Computed values

Compound & Space group & Case & Method & Average volume per atom [Å^3/atom] & experiment \\
\hline
TaN & Pm-3m & - & r2SCAN & 12.7 & TaN (P6/mmm): volume = 11.28 Å³/atom (diffraction) \\
CsICl$_2$ & P6$_3$/mmc & - & SCAN+rVV10 & 51.2 & CsICl2 (R-3m): volume = 35.27 Å³/atom (diffraction) \\
HfSe$_2$ & R-3m & pressurized to 4 GPa & HSE06+D3 & 23.3 & - \\
MgHgTe$_2$ & P-4m2 & - & r2SCAN & 34.6 & - \\
LiSb$_3$O$_4$Cl$_2$ & Amm2 & - & HSE06 & 16.5 & - \\
Sc2AlN3 & I4/mmm & +1% biaxial strain in the (001) plane & TM & 10.7 & - \\
cubic SrSi$_2$ & - & - & r2SCAN & 23.3 & volume = 23.26 Å³/atom (diffraction) \\
Ni$_2$AuIn$_3$ & Cmmm & - & optB88-vdW & 19.3 & - \\
Ca$_2$RuPt$_3$ & R-3m & - & PET-OMat-S (machine-learned potential) & 18.7 & - \\
Mo$_2$WB$_2$ & P4/mbm & - & BEEF-vdW & 11.6 & - \\
Nb$_2$WMo & F-43m & - & SCAN & 16.6 & - \\
AgCu$_2$In & Ama2 & - & PET-MAD-S 1.6 (machine-learned potential) & 15.4 & - \\
MgCd3HgO5 & P1 & - & r2SCAN & 15.5 & - \\
HfTiZnGa & I-4m2 & - & r²SCAN+SOC & 16.6 & - \\
Hg3STeSe & P21 & - & PET-MAD-S 1.6 (machine-learned potential) & 30.3 & - \\
In$_2$Al$_2$PSb$_2$As & Pmm2 & - & MACE-MPA-0 (machine-learned potential) & 28.5 & - \\